Computed values

rhombohedral barium titanate, -1% strain applied along the [0001] axis by PBE => ε_s 35 [lab value: unstrained BaTiO3 (trigonal, R3m): static permittivity = 500 (173 to 203 K, approximate, below 1e8 Hz)]
SnSiGe2 in P-4m2 by PBE => c44 46.89 GPa, ν_H 0.226, Vickers hardness (empirical model) 5.781 GPa, polycrystalline longitudinal elastic wave velocity v_l 4.785 km s⁻¹, transverse acoustic velocity v_T in polycrystalline form 2.846 km s⁻¹, θ_D from elastic constants 318.1 K
B2 ZrCu by PBEsol => electronic DOS in a window of about ±0.2 eV centered on the Fermi energy 1.352 states/eV per atom, mean Fermi velocity ⟨v_F⟩ 3.041 10⁵ m/s, G_VRH 29.01 GPa, E_VRH 81.00 GPa, c11 147.3 GPa, c12 120.7 GPa [lab value: ZrCu (amorphous): shear modulus = 31.25 GPa (metallic glass), Young's modulus = 85 GPa]
iridium (Ir) by GFN1-xTB (tight binding) => G_VRH 108.8 GPa, E_VRH 278.6 GPa, c11 349.6 GPa, c12 141.8 GPa, c44 112.3 GPa, ν_H 0.280 [lab value: shear modulus = 214 GPa, Young's modulus = 517 GPa, C11 = 580 GPa (single crystal, 300 K), C12 = 242 GPa (fcc, 298 K), C44 = 256 GPa (single crystal, 300 K), Poisson's ratio = 0.262 (fcc, 298 K, annealed)]
cubic double perovskite Ba2CaMoO6, (001) plane strained biaxially by -3% by PBE (remark: doubtful) => m_h* (harmonic average over directions) 1.788 mₑ
orthorhombic Hf2Ti2CrN5 in Imm2, orthorhombic by MACE-MPA-0 (machine-learned potential) => ΔH_f -1.5 eV atom⁻¹
hexagonal ordered Hf0.5Ti0.5N in P-6m2, hexagonal, (10-10) plane strained biaxially by -2% by PBE => net spin moment 0.1 Bohr magnetons per atom
hexagonal germanium telluride (GeTe) in P63/mmc, hexagonal by r²SCAN => ΔE relative to the B1 phase 62.64 meV per atom